DFT (PBEsol) run on silicon diselenide (SiSe2) (P3121, #152) finished: ε(0) = 11.4
DFT (LDA) run on ordered Sc0.5In0.5N (I41/amd, #141), (001) surface plane, t_film = 9.1 Å finished: calculated E_gap = 0.17 eV
PBE+D4 run on ordered GaTe0.5Se0.5 (P-3m1, #164) finished: direction-averaged hole mass m_h (harmonic mean) = 0.103 m_0
PET-OMAD-S+D3(BJ) (machine-learned potential) run on zincblende gallium arsenide, (110) surface plane, t_film = 12.1 Å finished: E_surf = 0.94 J m-2 [lab value: surface energy 0.86 J/m² (zinc-blende, (110) face)]
HSE06@PBE run on CsKRb2Zr2F12 (P3m1) finished: calculated E_gap = 9.49 eV
DFT (r2SCAN) run on WMo2 (Fmmm, #69), (001) surface plane, t_film = 13.3 Å finished: density of states N(E) averaged over approximately E_F ± 0.2 eV = 0.678 states/eV per atom
DFT (LDA) run on ZrSnSe4 (C2/m, #12), neutral vacancy on the Zr sublattice (V_Zr), cell size N_atoms = 36 finished: density of states N(E) averaged over approximately E_F ± 0.4 eV = 0.457 states/eV per atom
DFT (LDA) run on Cd2SSe (Pmn21), neutral S-on-Se antisite, 32-atom cell, from the pure elements finished: E_f = -0.29 eV
DFT (PBEsol) run on α-chromia, neutral Cu interstitial (Cu_i), supercell of 40 atoms, under chromium-rich conditions finished: E_f = 4.50 eV
DFT (PBE) run on FeB-type hafnium monosilicide (Pnma, #62), (100) surface plane, t_film = 3.4 Å finished: density of states N(E) averaged over approximately E_F ± 0.2 eV = 0.870 states/eV per atom
PET-OMat-S (machine-learned potential) run on MnFe2Co6Si3 (I4/mmm, #139), neutral Mn on the Co site (Mn_Co) (next to 2 Fe, 2 Mn and 4 Si), 24-atom cell, chemical potentials of the pure elements finished: E_f = 0.07 eV
DFT (PBE) run on tin disulfide (SnS2) (Fd-3m, #227), (001) surface plane, t_film = 5.2 Å finished: valence band maximum below the vacuum level = 5.61 eV [lab value: SnS2 (2H polytype, hexagonal layered, P-3m1): ionisation energy 6.44 eV (single crystal, (001) face, 300 K, XPS valence band and secondary electron cut-off)]
hybrid DFT (HSE06) run on magnesium germanium nitride (MgGeN2) (P3m1, #156), (11-20) surface plane, t_film = 8.0 Å finished: calculated minimum direct band gap = 1.970 eV [lab value: MgGeN2 (Pna21): band gap 4.28 eV (film, optical transmittance)]
DFT (LDA) run on SnSi2CGe2 (P1, #1) finished: density of states N(E) averaged over approximately E_F ± 0.4 eV = 0.150 states/eV per atom
PBE+D3(BJ) run on ordered W0.5Mo0.5SSe (P3m1, #156), Nb-for-W substitution (Nb_W), 1-in-4 replacement finished: length of lattice vector a = 3.238 Å, c = 12.32 Å, mean dopant–neighbour distance over the 6 closest atoms = 2.499 Å, ΔV/V (per-atom volumes) = 0.447 %
DFT (PBE) run on InAlSb2 (P3m1), neutral In vacancy (site 1 of 3), 36-atom cell, from the pure elements (remark: doubtful: it includes the strain energy of another functional's geometry) finished: E_f = 1.28 eV
HSE06@PBE run on HfSnS4 (Imma, #74), (110) surface plane, t_film = 10.3 Å finished: valence band maximum below the vacuum level = 6.83 eV
HSE06@PBE run on LiSbTe2 (P-3m1, #164), (11-20) surface plane, t_film = 8.5 Å finished: calculated minimum direct band gap = 1.031 eV
DFT (LDA) run on ordered Ge0.5Si0.5O2 (Pmn21, #31), (100) surface plane, t_film = 6.9 Å finished: E_surf = 2.75 J m-2
PET-MAD-S 1.6 (machine-learned potential) run on HfZrCN (P3m1) finished: single-crystal elastic constant C44 = 105.3 GPa
PBE+D3(BJ) run on SnPtS4 (P2/m), sheet, 2 layers finished: valence band maximum below the vacuum level = 6.08 eV
SevenNet-l3i5 (machine-learned potential) run on BaSO3 (Pnma) finished: ΔH_f = -2.19 eV/atom [lab value: BaSO3 (P21/m): formation enthalpy -282.5 kcal/mol (298 K)]
HSE06@PBE run on Y2Si3N4O3 (P-421m, #113), (100) surface plane, t_film = 7.6 Å finished: EA = 2.51 eV
HSE06@PBE run on Ga2LuAlO6 (R3) finished: calculated E_gap = 5.15 eV